pyrite-type MnTe2 (Pa-3) by hybrid DFT (HSE06) -> lattice constant a 6.986 angstrom [experiment: a = 6.957 Å (cubic)]
tetragonal CsAuCl3 perovskite by revPBE -> E_f -1.1 eV/atom
dithallium tritelluride (Cc, #9) by rev-vdW-DF2 -> E_f -0.1 eV/atom [experiment: Tl2Te3 (C2/c): formation enthalpy = -90.2 kJ/mol (at 298 K, by electromotive force measurements)]
neodymium tetraboride (P4/mbm, #127) by rVV10 -> E_f -0.5 eV/atom [experiment: formation enthalpy = -266 kJ/mol (give or take 0.016, at 298 K)]
A15 Mo3Ga (Pm-3n, #223) by revPBE -> E_f -0.2 eV/atom [experiment: formation enthalpy = -66.4 kJ/mol (powder, high-temperature direct synthesis calorimetry)]
tungsten tetrachloride (C2/m, #12) by r2SCANh -> lattice constant a 12.227 angstrom, lattice parameter b 6.449 angstrom, c-axis lattice parameter 8.302 angstrom, angle between the a and c axes 130.70 ° [experiment: a = 11.782, b = 6.475, c = 8.062 Å (single crystal, single-crystal X-ray diffraction, on the paper's own axes)]
rock-salt potassium iodide by PBE0 -> volume per atom 46 Å^3/atom [experiment: volume = 43.78 Å³/atom (diffraction)]
OsGe2 (C2/m) by vdW-DF-cx -> theoretical bandgap 0.0 eV
cubic STO by r2SCANh -> ε∞ 5.23 [experiment: electronic permittivity = 5.2 (perovskite)]
Nb2CAs MAX phase (P63/mmc, #194) by rVV10 -> isotropic shear modulus 113 GPa, E_iso 284 GPa, effective isotropic Poisson ratio 0.255, elastic stiffness coefficient c11 310 GPa, elastic stiffness coefficient c12 106 GPa, elastic stiffness coefficient c13 148 GPa
monoclinic sodium antimony disulfide (C2/c, #15) by DFT (r2SCAN) -> theoretical Eg^dir 1.23 eV [experiment: NaSbS2 (alloy, Fm-3m): smallest direct gap = 2.0 eV (film, optical absorption)]
B31 rhodium germanide by r2SCAN+D4 -> E_f -0.6 eV/atom [experiment: formation enthalpy = -110 kJ/mol (by direct synthesis calorimetry)]
yttrium dialuminide (Fd-3m, #227) by r2SCAN+D4 -> bulk modulus 87 GPa [experiment: bulk modulus = 80 GPa]
BaV2O6·H2O (P212121, #19), on the r2SCAN structure by DD-r2SCANH with spin-orbit coupling -> theoretical bandgap 6.2 eV
ferberite (FeWO4) (P2/c) by B3LYP -> volume per atom 12 Å^3/atom [experiment: volume = 11.13 Å³/atom (diffraction)]
BaZnOS (Cmcm) by DFT (PBE) -> lattice constant a 3.973 angstrom, c-axis lattice parameter 6.163 angstrom [experiment: a = 3.962, b = 12.854, c = 6.117 Å (240 K, diffraction, on the paper's own axes)]
neodymium orthoferrite (Pnma, #62) by HSE06+D3 (remark: 4f levels left out) -> theoretical bandgap 3.6 eV [experiment: optical gap = 2.06 eV (orthorhombic)]
RuB2-type osmium diboride by DFT (PBE) -> lattice constant a 2.885 angstrom, lattice parameter b 4.695 angstrom, c-axis lattice parameter 4.090 angstrom [experiment: a = 2.873 Å (powder XRD, on the paper's own axes)]
chalcopyrite zinc silicon arsenide (I-42d, #122) by r2SCAN0 -> ε∞ 9.41 [experiment: electronic permittivity = 10.308 (in the basal plane)]
face-centered cubic metallic lead by optB86b-vdW -> isotropic shear modulus 12.3 GPa, E_iso 33.9 GPa, effective isotropic Poisson ratio 0.374, elastic stiffness coefficient c11 52.9 GPa, elastic stiffness coefficient c12 40.6 GPa, elastic stiffness coefficient c13 40.6 GPa [experiment: shear modulus = 5.5 GPa (fcc), Young's modulus = 16 GPa (thin rod), Poisson's ratio = 0.45 (fcc), C11 = 49.5 GPa (single crystal), C12 = 42.3 GPa (at room temperature, on a single crystal)]
rock-salt barium sulphide (Fm-3m, #225) by HSE06+D3 -> εs 12 [experiment: static permittivity = 11.3]
Heusler Ni2TaAl by DFT (PBE) -> lattice constant a 5.986 angstrom [experiment: a = 5.96 Å]
rock-salt silver(I) bromide (Fm-3m, #225) by BEEF-vdW -> long-wavelength transverse optical (TO) phonon frequency 66.0 1/cm [experiment: zone-centre TO phonon = 80 cm⁻¹ (infrared reflectivity oscillator fit)]
antifluorite lithium selenide (Fm-3m, #225) by DFT (PBEsol) -> E_f -1.3 eV/atom [experiment: formation enthalpy = -417 kJ/mol (CaF2 structure (C1), 298 K)]